DFT-r2SCAN predicts that Ba₂La₄SO₇ (space group R3m, rhombohedral) has an ε(0) of 22.

DFT-r2SCAN gives HgHfF₆ (space group R3̄, rhombohedral) (remark: doubtful: it relaxed to a cell whose proportions differ from the given one's by over 8%) an ε(0) of 9.

r2SCAN+D4 gives MgInAlSe4 (space group I-4) an ε(0) of 8.

r2SCAN+D3(BJ)-ATM predicts that orthorhombic yttrium indium oxide has an ε(0) of 36. Experimentally, YInO3 (P63cm) has a static permittivity of 10 (295 K, impedance spectroscopy).

DFT-r2SCAN predicts that cubic perovskite CsYbCl₃ (+2.4% uniaxial strain along [110]) (remark: doubtful) has an ε(0) of 10.

DFT-r2SCAN predicts that CsKAuSb (space group P2₁/m, monoclinic) (at 2 GPa) (remark: doubtful) has an ε(0) of 10.

DFT-PBEsol predicts that Cs₃Rb₂LiSb₂ (space group R3̄m, rhombohedral) (remark: doubtful) has an ε(0) of 16.

DFT-r2SCAN predicts that FrCs₂ScF₆ (space group I4/m, tetragonal) has an ε(0) of 9.

GAM predicts that CsRbHOCl (space group P1, triclinic) has an ε(0) of 7.

r2SCAN+D3(BJ)-ATM predicts that Cs2GeCl6 (space group Fm-3m) has an ε(0) of 5.

DFT-r2SCAN gives Zn2SnSiO6 (space group R3) (+3.6% biaxial strain in the (11-20) plane, other dimensions held) an ε(0) of 24.

DFT-r2SCAN gives SrGa₄Se₇ (space group C2/c, monoclinic) an ε(0) of 11.

DFT-PBEsol gives CsNa₂I₃ (space group P3̄m1, trigonal) an ε(0) of 7.

DFT-PBEsol gives Cu₂InGaSe₄ (space group I4̄, tetragonal) an ε(0) of 12.

DFT-r2SCAN gives BaSr₃H₆Br₂ (space group Cm, monoclinic) an ε(0) of 11.

DFT-PBEsol gives SrMgPO₄F (space group C2/c, monoclinic) an ε(0) of 12.

DFT-PBEsol gives Sr₂RuH₆ (space group Fm3̄m, cubic) (+3% biaxial strain in the (001) plane, other dimensions held) an ε(0) of 12.

DFT-r2SCAN gives Ga₃AlP₂As₂ (space group P3m1, trigonal) (+2.4% uniaxial strain along [1-100]) (remark: doubtful) an ε(0) of 12.

DFT-PBEsol gives Cs₂KInCl₆ (space group R3̄, rhombohedral) an ε(0) of 8.

DFT-PBEsol predicts that CsNbOBrCl3 (space group P1) has an ε(0) of 6.

r2SCAN+D3(BJ) gives CaZrO₃ (calcium zirconate) (space group R3̄, rhombohedral) an ε(0) of 14. In experiments on CaZrO3 (Pnma), the static permittivity is 28 (ceramic, 293 K, at 5 GHz).

DFT-PBEsol predicts that SrHfO₃ (strontium hafnate) (space group Cmcm, orthorhombic) (-2% biaxial strain in the (001) plane) has an ε(0) of 40. In experiments on unstrained SrHfO3 (Pnma), the static permittivity is 19 (approximate value).

DFT-PBEsol gives LaInO₃ (lanthanum indate) (space group P6₃/mmc, hexagonal) (-2% uniaxial strain along [11-20]) an ε(0) of 23. As measured, unstrained LaInO3 (perovskite, Pnma) has a static permittivity of 39.

DFT-PBEsol predicts that AcScWO6 (space group P312) has an ε(0) of 24.

DFT-r2SCAN predicts that Na2ScGaS4 (space group I-4) has an ε(0) of 8.

DFT-PBEsol gives Ba₃NF₃ (space group P2₁/m, monoclinic) an ε(0) of 33.

DFT-PBEsol predicts that In₂CS (space group I4̄2d, tetragonal) (remark: doubtful) has an ε(0) of 15.

DFT-PBEsol predicts that Al₃PAs₂ (space group I4̄m2, tetragonal) has an ε(0) of 11.

DFT-PBEsol gives In3AlO6 (space group R-3) an ε(0) of 11.

DFT-PBEsol predicts that Ba₄N₂HBr (space group R3̄m, rhombohedral) (-1.5% biaxial strain in the (0001) plane) (remark: doubtful) has an ε(0) of 75.

DFT-r2SCAN predicts that TiSiC2 (space group R3m) (+2% biaxial strain in the (0001) plane) has an ε(0) of 18.

r2SCAN+D3(BJ)-ATM gives RbLiZrF₆ (space group P312, trigonal) an ε(0) of 6.